Calculations on Hf2CP in P63/mmc with PBEsol yield a net magnetization of 0.00 Bohr magnetons per atom.
With r²SCAN+rVV10, we obtain for GaNaTe₂ in Fdd2, orthorhombic an atomic volume of 31.3 A^3/atom.
With r²SCAN, we obtain for Pt₃Ca₂O₈ in R3̄m, rhombohedral a ΔEf of -1.54 eV atom⁻¹.
Calculations on Na₇P₅O₁₆ in C2/c, monoclinic with r²SCAN+rVV10 yield a net magnetization of 0.00 Bohr magnetons per atom.
Calculations on CdLi₂SiO₄ in I4̄2m, tetragonal with r²SCAN yield a piezoelectric d coefficient for hydrostatic loading of 0.0 pC/N, a max. piezoelectric shear coefficient d_shear of 18.2 pC/N and a k²_max (thickness-shear mode) of 13.5 %.
With r²SCAN with independent particles and HSE06's gap, where absorption reaches 1 per μm, we obtain for AgMoO2(AsO4) in P212121 (remark: by direct transitions alone, 0.09 eV above the indirect gap) an E(α = 1 μm⁻¹) of 3.46 eV.
With r²SCAN+rVV10, we obtain for PdSeO₃ in C2/m, monoclinic a computed energy band gap of 0.73 eV. Measurements on PdSeO3 (P21/m) find an optical gap of 2.71 eV (nanostructure, 2 layers, UV-vis absorption).
With r²SCAN, of the electrons alone, at long wavelengths, we obtain for KLiBe2F6 in P42/nnm a birefringence Δn of 0.004 and a refractive index of 1.222.
With rev-vdW-DF2, we obtain for WI6 in P-31m a net magnetization of 0.00 Bohr magnetons per atom.
With r²SCAN, we obtain for Cs₂SbO₆P in Cmcm, orthorhombic a ΔEf of -2.16 eV atom⁻¹.
Calculations on CuI in P-3m1 with HSE06 yield a computed smallest direct gap of 3.00 eV, a theoretical density of 5.20 g/cm^3 and an E_hull (compound itself excluded from the hull) of 8 meV per atom. In experiments on CuI (F-43m), the band gap is 3.12 eV. In experiments on CuI (marshite, F-43m), the density is 5.63 g/cm³.
With HSE06, we obtain for Ga₂LiSbSe₂ in I4̄m2, tetragonal a computed smallest direct gap of 0.90 eV.
With r²SCAN, we obtain for Ru₂Y₂Ge in Immm, orthorhombic a ΔEf of -0.52 eV atom⁻¹.
With PBEsol, for the best-conducting or the mean polarisation, we obtain for Ba2Pt4Sb2S in P-3m1 (wavelength: 633, thickness: 10) (remark: above a zero of ε1 at 2.41 eV that is too damped to count) a lowest plasmon energy ħω_p (highest-conductivity or averaged polarization) of 11.32 eV.
With r²SCAN+rVV10, we obtain for Ir₄BaNaAs₄ in Cmmm, orthorhombic a net magnetization of 0.00 Bohr magnetons per atom.
With r²SCAN, we obtain for Rb₃LuP₂O₈ in P3̄, trigonal a K0 of 61 GPa, a modulus of rigidity of 31 GPa and a Young modulus of 79 GPa.